Calculated properties

When CsGeB₃O₇ (Pna2₁, orthorhombic) is calculated with BLYP, the ΔHf is -2.31 eV atom⁻¹.
Measurements on Fe3C (Pnma) find a formation enthalpy of 25.1 kJ/mol (298 K). When cementite (iron carbide) is calculated with r2SCAN0, the ΔHf is 0.24 eV atom⁻¹.
In experiments on CuCl2 (C2/m), the formation enthalpy is -220.1 kJ/mol (298 K). When tolbachite (CuCl2) (C2/m) is calculated with MACE-MPA-0 (a learned potential that was trained on PBE), at its own relaxed structure and not DFT's, the ΔHf is -0.50 eV atom⁻¹.
When bismuth oxyiodate (BiO(IO₃)) (Pca2₁, orthorhombic) is calculated with r2SCAN, corrected for spin-orbit coupling, the ΔHf is -0.69 eV atom⁻¹.
We ran SCAN on Na₂In₂GeSe₆ (Cc, monoclinic) and found that its ΔHf is -0.80 eV atom⁻¹.
In the lab, TaCl4 (C2/m) shows a formation enthalpy of -705 kJ/mol (monoclinic, 298 K). When tantalum tetrachloride (TaCl₄) (C2/m, monoclinic) is calculated with r2SCAN0, the ΔHf is -1.60 eV atom⁻¹.
Measurements on Re2O7 (P212121) find a formation enthalpy of -1245 kJ/mol (298 K). We ran r2SCAN+rVV10 on rhenium(VII) oxide (Re₂O₇) (P2₁2₁2₁, orthorhombic) and found that its ΔHf is -1.65 eV atom⁻¹.
We ran vdW-DF3-opt2 on Re₃B (Cmcm, orthorhombic) and found that its ΔHf is -0.20 eV atom⁻¹.
We ran revPBE+D3 on rhombohedral cesium germanium bromide (R3m, rhombohedral) and found that its ΔHf is -1.16 eV atom⁻¹.
Measurements on ReSi (P213) find a formation enthalpy of -52.7 kJ/mol (cubic, 298 K, uncertainty 20.9 kJ/mol). We ran HSE06, corrected for spin-orbit coupling on B20 rhenium monosilicide and found that its ΔHf is -0.33 eV atom⁻¹.
When CsLaP₄O₁₂ (P2₁, monoclinic) is calculated with optB88-vdW, the ΔHf is -2.60 eV atom⁻¹.
Experimentally, Na2B4O7 (P-1) has a formation enthalpy of -3291 kJ/mol (triclinic, 298 K). When α-Na2B4O7 (P-1) is calculated with LAK, the ΔHf is -2.50 eV atom⁻¹.
When Cs₂Hg₃S₄ (Ibam, orthorhombic) is calculated with RPBE, the ΔHf is -0.47 eV atom⁻¹.
We ran rev-vdW-DF2 on Eu2ZnGe2OS6 (P-421m) and found that its ΔHf is -1.30 eV atom⁻¹.
When LiZnN (F-43m) is measured, the formation enthalpy is -137 kJ/mol (powder, high-temperature oxide melt drop solution calorimetry). We ran r²SCAN on half-Heusler lithium zinc nitride and found that its ΔHf is -0.39 eV atom⁻¹.
As measured, PrH2 (Fm-3m) has a formation enthalpy of -47.4 kcal/mol (298 K). We ran PBE+D3 on praseodymium dihydride (PrH₂) (Fm3̄m, cubic) and found that its ΔHf is -0.66 eV atom⁻¹.
Experimentally, CaAl4O7 (C2/c) has a formation enthalpy of -4004 kJ/mol, or -3.458 eV/atom (298 K). We ran PBE on grossite calcium dialuminate and found that its ΔHf is -3.03 eV atom⁻¹.
We ran LAK on tantalum nickel sulfide (Ta₂NiS₅) (Cmcm, orthorhombic) and found that its ΔHf is -1.05 eV atom⁻¹.
We ran r2SCANh on cesium tetrachlorocuprate (Cs₂CuCl₄) (Pnma, orthorhombic) and found that its ΔHf is -1.69 eV atom⁻¹.
When Sr₂(VO)₃(SeO₃)₅ (Pnma, orthorhombic) is calculated with revPBE+D3, the ΔHf is -1.60 eV atom⁻¹.
Experiment gives Th3N4 (R-3m) a formation enthalpy of -1315 kJ/mol (298 K). We ran r²SCAN on thorium(IV) nitride (Th₃N₄) (R3̄m, rhombohedral) and found that its ΔHf is -1.84 eV atom⁻¹.
In experiments on RhGa3 (P42/mnm), the formation enthalpy is -179.6 kJ/mol (powder, high-temperature direct synthesis calorimetry). We ran LAK on RhGa3 (P42/mnm) and found that its ΔHf is -0.41 eV atom⁻¹.
We ran r2SCAN+D4 on NaB₁₅ (Imma, orthorhombic) and found that its ΔHf is -0.07 eV atom⁻¹.
In the lab, RuSe2 (Pa-3) shows a formation enthalpy of -38.6 kcal/mol (298 K). We ran PBE+D3 on ruthenium diselenide (RuSe₂) (Pa3̄, cubic) and found that its ΔHf is -0.48 eV atom⁻¹.
Measurements on CeB6 (Pm-3m) find a formation enthalpy of -351.46 kJ/mol (298 K). When cerium hexaboride (CeB₆) (Pm3̄m, cubic) is calculated with r2SCANh, the ΔHf is -0.63 eV atom⁻¹.
Experiment gives ScIr2 (Fd-3m) a formation enthalpy of -198.9 kJ/mol (powder, direct synthesis calorimetry). When C15 ScIr₂ (Fd3̄m, cubic) is calculated with MS2, the ΔHf is -0.72 eV atom⁻¹.
In the lab, NaBF4 (Cmcm) shows a formation enthalpy of -1844.7 kJ/mol (298 K). We ran MS2 on ferruccite (sodium tetrafluoroborate) and found that its ΔHf is -2.91 eV atom⁻¹.
When KF (Fm-3m) is measured, the formation enthalpy is -568.7 kJ/mol, or -2.947 eV/atom (298 K, thermochemical table). When KF (Fm-3m) is calculated with revPBE+D3, the ΔHf is -2.79 eV atom⁻¹.
When boron suboxide (B₆O) (R3̄m, rhombohedral) is calculated with HSEsol, the ΔHf is -0.76 eV atom⁻¹.
We ran BEEF-vdW on C14 HfAl₂ and found that its ΔHf is -0.46 eV atom⁻¹.
In the lab, GeTe (R3m) shows a formation enthalpy of -33.5 kJ/mol. We ran PBEsol on cubic germanium telluride (Fm3̄m, cubic) and found that its ΔHf is -0.09 eV atom⁻¹.
We ran SCAN on Hg₃AsS₄Br (P6₃mc, hexagonal) and found that its ΔHf is -0.26 eV atom⁻¹.